Calculations on ilmenite-type MnZnO3 with r²SCAN+U yield a volume per atom of 9.8 Å³/atom. Calculations on cubic TlGd3N in Pm-3m with r²SCAN yield a volume per atom of 23.1 Å³/atom. Calculations on Li3CuNbO5 in P-1 with r²SCAN yield a volume per atom of 9.3 Å³/atom. With r²SCAN, we obtain for Sn2PI in R-3m a volume per atom of 29.5 Å³/atom. With r²SCANh, we obtain for trigonal TiBr2 (titanium(II) bromide) in P-3m1 a volume per atom of 28.2 Å³/atom. Calculations on tetragonal AlNbZr2 in P4_2/mmc with r²SCAN yield a volume per atom of 19.9 Å³/atom. With r²SCAN+U, we obtain for monoclinic NiTeO3·H2O in Cc a volume per atom of 11.9 Å³/atom. In the lab, KPO3 (Pnma) shows a volume of 17.11 Å³/atom (diffraction). With r²SCAN, we obtain for orthorhombic KPO3 (potassium metaphosphate) in Pbcm a volume per atom of 14.0 Å³/atom. As measured, CsAlCl4 (Pnma) has a volume of 32.35 Å³/atom (diffraction). Calculations on tetragonal CsAlCl4 (caesium tetrachloroaluminate) in I4_1/a with r²SCAN+rVV10 yield a volume per atom of 32.5 Å³/atom. As measured, CdBa2As2 (Cmc21) has a volume of 32.18 Å³/atom (150 K, diffraction). Calculations on orthorhombic CdBa2As2 in Cmc2_1 with r²SCAN yield a volume per atom of 32.9 Å³/atom. With optB86b-vdW, we obtain for monoclinic PdSBr in C2/m a volume per atom of 22.8 Å³/atom. Measurements on VO2 (P21/c) find a volume of 9.79 Å³/atom (diffraction). With r²SCAN, we obtain for monoclinic VO2 (vanadium(IV) oxide) in C2/m a volume per atom of 12.0 Å³/atom. With GGA-PBE, we obtain for rhombohedral Pb2LuTaO6 (lead lutetium tantalate) in R3 a volume per atom of 14.7 Å³/atom. With HSE, we obtain for tetragonal Au2PbF8 in I4/m a volume per atom of 18.3 Å³/atom. When K2PtI6 (P4/mnc) is measured, the volume is 37.90 Å³/atom (diffraction). Calculations on cubic dipotassium hexaiodoplatinate with GGA-PBE yield a volume per atom of 41.3 Å³/atom. As measured, NbON (P21/c) has a volume of 10.65 Å³/atom (diffraction). With GGA-PBE, we obtain for orthorhombic NbON (niobium(V) oxynitride) in Pmmn a volume per atom of 14.1 Å³/atom. Experimentally, CsNiBr3 (P63/mmc) has a volume of 29.66 Å³/atom (100 K, diffraction). With r²SCAN+rVV10, we obtain for CsNiBr3 in P63/mmc a volume per atom of 29.7 Å³/atom. Calculations on monoclinic V3NiS6 in C2/m with r²SCAN yield a volume per atom of 17.2 Å³/atom. With r²SCAN+rVV10, we obtain for trigonal ThSiI in P-3m1 a volume per atom of 29.5 Å³/atom. Calculations on trigonal Ni2LiF6 in P312 with r²SCAN+U yield a volume per atom of 10.8 Å³/atom. Calculations on monoclinic TiAgRbTe3 in P2_1/m with r²SCAN+rVV10 yield a volume per atom of 30.2 Å³/atom. In experiments on Mn2B (I4/mcm), the volume is 9.29 Å³/atom (diffraction). With r²SCAN, we obtain for hexagonal Mn2B (dimanganese boride) in P-62m a volume per atom of 9.6 Å³/atom. As measured, MnO2 (P42/mnm) has a volume of 9.26 Å³/atom (diffraction). Calculations on MnO2 in Fddd with r²SCAN yield a volume per atom of 10.4 Å³/atom. Measurements on BiAgLi2 (F-43m) find a volume of 19.10 Å³/atom (diffraction). With r²SCAN, we obtain for orthorhombic BiAgLi2 in Cmcm a volume per atom of 21.8 Å³/atom. With r²SCAN, we obtain for tetragonal CrTiSi in P4/nmm a volume per atom of 14.4 Å³/atom. With r²SCAN, we obtain for tetragonal UPaBaO6 in P4/nmm a volume per atom of 17.9 Å³/atom. With GGA-PBE, we obtain for rhombohedral NbTaLi2O6 in R3 a volume per atom of 11.5 Å³/atom. Calculations on monoclinic FeVO4H in Cc with r²SCAN+U yield a volume per atom of 9.1 Å³/atom. Calculations on orthorhombic NiCuTl2Cl6 in Cmcm with r²SCAN+U yield a volume per atom of 23.1 Å³/atom. Calculations on monoclinic TiLiKS3 in C2/c with r²SCAN yield a volume per atom of 22.1 Å³/atom. Calculations on K3SrTlSn3 in P-1 with r²SCAN yield a volume per atom of 37.8 Å³/atom. With r²SCAN+rVV10, we obtain for hexagonal TlNaRb2Te4 in P-6m2 a volume per atom of 41.6 Å³/atom.